Simulation summary

## Nb₃Ga₂ (P4/mbm)
PBEsol, at 300 K with vibrations results
V(300 K) from PBEsol including phonons: 16.52 Å³/atom
expt.: volume 16.77 Å³/atom (diffraction)

## YBe₂ (Fd3̄m)
PBEsol, at 300 K with vibrations results
V(300 K) from PBEsol including phonons: 15.02 Å³/atom

## MoNiP₂ (P6₃/mmc)
PBEsol, at 300 K with vibrations results
V(300 K) from PBEsol including phonons: 13.23 Å³/atom

## Lu₅Re₂C₇ (Cmmm)
PBEsol, at 300 K with vibrations results
V(300 K) from PBEsol including phonons: 13.09 Å³/atom